{"formula": "rhombohedral Sb2S3", "sg": "R-3m", "case": "biaxial ε∥ = +0.75%, (0001) plane", "xc": "HSE06", "theoretical E_gap [eV]": 0.5, "measured": "unstrained Sb2S3 (orthorhombic): band gap 1.7 eV (0 K, approximate)"}
{"formula": "tetragonal La2NiZnSb4", "sg": "P-4m2", "case": "biaxial ε∥ = -2.4%, (110) plane", "xc": "PBEsol", "theoretical E_gap [eV]": 0.0}
{"formula": "MgCd3S4", "sg": "Amm2", "xc": "PBE+D3(BJ)", "theoretical E_gap [eV]": 1.5}
{"formula": "ScAl3O6", "sg": "R3", "case": "+3.6% uniaxial strain along [0001]", "xc": "r2SCAN", "theoretical E_gap [eV]": 5.7}
{"formula": "Au3NiCu4Sn4", "sg": "Amm2", "xc": "r2SCAN", "theoretical E_gap [eV]": 0.0}
{"formula": "MgO2", "sg": "Pa-3", "case": "+1% biaxial strain in the (110) plane, other dimensions held", "xc": "HSE06@PBE", "theoretical E_gap [eV]": 6.5, "measured": "MgO2 (Pa-3): optical gap 4.41 eV (nanostructure, UV-Vis absorption)"}
{"formula": "tetragonal CsRbSn2Cl6", "sg": "P4/mmm", "case": "at a pressure of 4 GPa", "xc": "PBEsol", "theoretical E_gap [eV]": 0.0}
{"formula": "rock-salt PbTe", "case": "+1% axial strain in the [001] direction", "xc": "LDA+SOC", "theoretical E_gap [eV]": 0.2, "measured": "unstrained PbTe (rock salt, Fm-3m): band gap 0.19 eV (4 K, earlier experiment)"}